Computed values

LDA gives In2Ga2AlP5 [R3m] a theoretical energy gap of 0.71 eV.
GGA-PBE predicts that the alpha-LaC2 (110) surface (14.0 Å film) has an average nearest-neighbor distance ⟨d_NN⟩ of 1.744 Å, a film thickness (nucleus to nucleus) of 11.24 Å and a shortest interatomic contact of 1.288 Å.
GGA-PBEsol predicts that the (10-10) surface of wurtzite AlP [P63mc] (13.4 Å film) has an E_surf of 0.88 J/m2.
PBE+D3(BJ) predicts that a 2D slab of BiSbSeTe2 [C2/m, No. 12] (1 layer) has an electron band mass of 0.10 m_e.
r²SCAN gives the neutral niobium vacancy (VNb) in TaNb2CN2 [Immm, No. 71] (30-atom cell, from the pure elements) (remark: doubtful: the cells may differ in a second way, such as a distortion that only some of them made, so their differences needn't come from the stated change) a formation energy of 0.66 eV.
PET-OMAD-S (machine-learned potential) predicts that the ordered W0.5Mo0.5Si2 (110) surface [Cmme, No. 67] (5.9 Å film) has an E_surf of 2.70 J/m2.
r2SCAN+D4 predicts that a 2D slab of ordered InSe0.5S0.5 [R3m, No. 160] (1 layer) has an orientationally averaged effective hole mass (harmonic average) of 3.881 m_e.
r²SCAN predicts that YAlO3 [R-3c, No. 167] (remark: doubtful: it includes the strain energy of another functional's geometry) has an E_f of -3.62 eV per atom. When YAlO3 (perovskite, Pnma) is measured, the formation enthalpy is -3.7589 eV/atom (298 K).
GGA-PBEsol predicts that the (001) surface of Cu5Zn2 [C2/m] (11.6 Å film) has a theoretical energy gap of 0.00 eV.
LDA gives the (0001) surface of trigonal Te [P3121] (13.9 Å film) a workfunction of 4.80 eV. When Te (hexagonal, P3121) is measured, the work function is 4.95 eV.
SCAN gives tin incorporated on the scandium sublattice (SnSc) in ScGaO3 [R-3, No. 148] (1 in 8) a cell spin magnetic moment of 1 Bohr magnetons and a max. atomic spin moment m_s of 0.342 Bohr magnetons.
rev-vdW-DF2 predicts that a 2D slab of GeSb2Te4 [R3m, No. 160] (1 layer) has a theoretical energy gap of 0.36 eV.
HSE gives the GeSi2 (100) surface [C2/m, No. 12] (5.8 Å film, hydrogen-capped) a theoretical energy gap of 2.25 eV.
r2SCAN+rVV10 gives BN [P-6m2] a volume per atom of 8.8 Å3/atom. Measurements on BN (F-43m) find a volume of 5.91 Å³/atom (diffraction).
SevenNet-l3i5 (machine-learned potential) gives Y3Sb2As [Immm, No. 71] a volume per atom of 28.3 Å3/atom.
GGA-PBEsol gives a (010)-oriented film of HfWO4 (about 10 Å thick ({110} on the underlying tetragonal axes), with Se for the outermost O) a workfunction of 4.06 eV.
r2SCAN+D3(BJ) gives niobium incorporated on the hafnium sublattice (NbHf) in HfTa4C5 [R-3m, No. 166] (1 in 4) an electronic density of states near the Fermi level (within about 0.4 eV) of 0.282 states/eV per atom.
GGA-PBEsol gives a (111)-oriented film of Fe3Pt (about 9 Å thick, with Os for the outermost Fe) a net spin moment of 0.91 Bohr magnetons per atom.
GGA-PBEsol predicts that the NiAl (11-20) surface [R-3m, No. 166] (8.1 Å film) has an E_surf of 1.93 J/m2.
RPBE predicts that Al3GaB2P6 [Pm] (remark: doubtful: it includes the strain energy of another functional's geometry) has a mixing enthalpy with respect to Pm Ga2BP3 and Pm Al2BP3 of 3.555 meV/atom.
rev-vdW-DF2 predicts that arsenic incorporated on the tellurium sublattice (AsTe) in ordered Cd0.5Hg0.5S0.5Te0.5 [R3m, No. 160] (1 in 7) (remark: doubtful: it includes the strain energy of another functional's geometry) has a substitution energy E_sub of 1.11 eV.
GGA-PBEsol gives Ti5Sn3 [P63/mcm, No. 193] an electronic density of states near the Fermi level (within about 0.4 eV) of 0.908 states/eV per atom.
MACE-MPA-0 (machine-learned potential) gives FeMoPSb [Pm, No. 6] an E_f of -0.21 eV per atom.
GGA-PBE predicts that the Ba2PtH6 (110) surface [Cmce, No. 64] (10.9 Å film) (remark: doubtful: it includes the strain energy of another functional's geometry) has an E_surf of 0.46 J/m2.
GGA-PBEsol gives the CoFe (11-20) surface [R-3m, No. 166] (7.5 Å film) a net spin moment of 2.18 Bohr magnetons per atom.
r²SCAN gives antimony incorporated on the sulfur sublattice (SbS) (site 2 of 3) in CdZn5S3Se3 [P3m1, No. 156] (1 in 9) a length of lattice vector a of 3.981 Å, a unit-cell edge length c of 19.67 Å, a mean dopant-site bond length (CN = 4) of 2.571 Å and an atomic volume change ΔΩ/Ω_0 of 2.091 %.
GGA-PBEsol gives the (010) surface of HfTiN [Cmmm] (11.2 Å film) an electronic density of states near the Fermi level (within about 0.2 eV) of 0.823 states/eV per atom.
HSE predicts that BiSb3Se6 [Cm, No. 8] has a theoretical widest band gap in the vicinity of the Fermi level of 0.436 eV and a theoretical HOMO-LUMO gap of 0.436 eV.
PET-OMat-S (machine-learned potential) gives Mn9Cu3CN2 [P-3m1, No. 164] a shear modulus (VRH average) of 31.43 GPa, an E_Hill of 80.56 GPa, a maximum zone-centre vibrational frequency of the computational cell of 679.2 cm^-1 and a mixing enthalpy with respect to Pm-3m Mn3CuN and Pm-3m Mn3CuC of -1.488 meV/atom.
r²SCAN gives arsenic incorporated on the selenium sublattice (AsSe) (site 1 of 2) in ordered GeS0.5Se1.5 [C2, No. 5] (16.7% As) a theoretical widest band gap in the vicinity of the Fermi level of 0.630 eV and a theoretical HOMO-LUMO gap of 0.630 eV.
GGA-PBE gives the neutral aluminum vacancy (VAl) (site 2 of 2) in Y2AlN3 [R3, No. 146] (24-atom cell, from the pure elements) (remark: doubtful: it includes the strain energy of another functional's geometry) a formation energy of 7.43 eV.
GGA-PBEsol gives neutral interstitial carbon (C_i) in WN [P63mc, No. 186] (36-atom cell, W-rich) a formation energy of 1.43 eV.